Compound, Symmetry, Theory, Result, measured
LiInS2, Pna21, r²SCAN+rVV10, mean atomic volume 22.5 A^3/atom, volume 22.43 Å³/atom (diffraction)
cubic ZrRuTe, F-43m, DFT (r2SCAN), net magnetization 0.00 μ_B/atom, -
tetragonal lithium magnesium orthosilicate (Li₂MgSiO₄), I-4, DFT (r2SCAN), calculated electronic band gap 5.74 eV, -
NiZnSi, F-43m, DFT (r2SCAN), mean atomic volume 13.7 A^3/atom, -